Calculated properties

NaLiZnBr4 in Pc / r²SCAN+rVV10 / energy of formation: -1.40 eV per atom
Li₂BaSrBi₂ in P-6m2 / r²SCAN+rVV10, averaged at 300 K / mean hole mass: 0.26 mₑ
Hg₆TlIn₄ in P4/mmm / r2SCAN meta-GGA / volume: 27.1 Å³ per atom
Cs2BiReO6 in Fm-3m / r²SCAN, of the electrons alone, at long wavelengths / refractive index: 2.448 / birefringence: 0.000
Li2PtN2 in P-3m1 / r²SCAN, of the electrons alone, at long wavelengths / birefringence: 1.051 / refractive index: 3.090
BeThN2 in Cmc21 / HSE06 hybrid DFT / computed least direct gap: 2.29 eV
Li2VOF5 in Imm2 / r²SCAN+rVV10 / density: 2.54 g/cm³ / energy above competing phases: 77 meV/atom / cohesive energy: 4.70 eV/atom
MgHg2 in P6222 / a learned potential, harmonic, on a structure that the potential relaxed and DFT didn't / lowest optical phonon at Γ (negative if imaginary) by a learned potential: 16 cm⁻¹ / highest phonon at Γ without the LO shift by a learned potential: 204 cm⁻¹ / lowest phonon among the waves that double the cell (negative if imaginary) by a learned potential: -11 cm⁻¹ / most imaginary phonon (negative, or 0 if there is none) by a learned potential: -11 cm⁻¹ / top of the phonon spectrum by a learned potential: 211 cm⁻¹
NaBaCoH6 in F-43m / r2SCAN meta-GGA / hydrostatic piezoelectric coefficient: 0.0 pC/N / largest piezoelectric shear coefficient: 37.5 pC/N / largest coupling of a shear thickness vibration: 18.7 %
CaC₂O₂N₂ in R-3 / HSE06 hybrid DFT / energy of formation: -1.25 eV per atom
Th3TlC in Pm-3m / r²SCAN, from the optical spectrum / plasma energy of the free electrons: 4.23 eV
Li₂ZnGe in F-43m / HSE06 hybrid DFT / computed band gap: 0.36 eV
Nb2O5 in I41/amd / r2SCAN meta-GGA / computed Kane energy of the transition across the least direct gap: 0.00 eV
Na2MgZnP2 in Ibam, start: r²SCAN / GW (G₀W₀@r²SCAN) / computed band gap: 2.54 eV
BaGa₃SCl₃ in Pm-3m / HISS / computed band gap by HISS: 1.33 eV / computed excess of the least direct gap over the band gap by HISS: 0.00 eV
ZnAlSbTe in Pmn21 / HSE06 hybrid DFT / computed least direct gap: 2.22 eV
elpasolite Cs₂NaBiF₆ / HSE06 hybrid DFT / electronic permittivity: 2.30 / lowest optical vibration: 49 cm⁻¹ / top vibration frequency: 448 cm⁻¹
InTaO₃ in R-3 / r²SCAN+rVV10 / density: 6.77 g/cm³ / energy above competing phases: 95 meV/atom / cohesive energy: 6.35 eV/atom
GaHfF₇ in C2/m / r2SCAN meta-GGA / density: 5.96 g/cm³ / cohesive energy: 5.23 eV/atom
Ba(OH)F in Pmn2₁ / r2SCAN meta-GGA / density: 4.12 g/cm³ / energy above competing phases: 60 meV/atom / cohesive energy: 4.74 eV/atom
Hg₃BO₃ in R-3c / r2SCAN meta-GGA / computed Kane energy of the transition across the least direct gap: 0.04 eV
KZnP in P63/mmc / r2SCAN meta-GGA / density: 3.10 g/cm³ / energy above competing phases: -106 meV/atom / cohesive energy: 2.50 eV/atom
SrAl₂H₂ in P-3m1 / r2SCAN meta-GGA / volume: 16.8 Å³ per atom [observed: volume 16.75 Å³/atom (diffraction)]
Y₄Ni₂C₅ in Pmm2 / PBEsol, at 300 K with vibrations / volume at 300 K with vibrations by PBEsol: 13.95 Å³ per atom
Li₂CaHfO₄ in I-4m2 / r2SCAN meta-GGA / density: 5.24 g/cm³ / energy above competing phases: 54 meV/atom / cohesive energy: 5.88 eV/atom
Y2Rh3Zn14 in R-3m / r2SCAN meta-GGA / energy of formation: -0.42 eV per atom
tetragonal perovskite SrSnO₃ / r2SCAN meta-GGA / electronic permittivity: 3.96 / lowest optical vibration at Γ: -73 cm⁻¹ / highest vibration at Γ, with the longitudinal shift: 772 cm⁻¹
Cs₂Zn₂Te₅ in C2/m / DFT (PBEsol) / computed least direct gap: 1.06 eV
Ba₂HfZrO₆ in P4/mmm / r2SCAN meta-GGA (remark: without LO-TO splitting) / top optical phonon: 727 cm⁻¹
CuSbTe2 in P63mc / a calculation of effective masses (r²SCAN on HSE06's structure, without spin-orbit coupling) / hole mass in the lightest direction: 0.598 mₑ / hole mass in the heaviest direction: 0.779 mₑ / holes' distance to the next band at their edge: 0.25 eV
AgScSe₂ in R-3m / HSE06 hybrid DFT / volume: 22.1 Å³ per atom
CsCd₄As₂I₃ in P4₂/mmc / r²SCAN+rVV10 / density: 5.20 g/cm³ / energy above competing phases: 28 meV/atom / cohesive energy: 2.29 eV/atom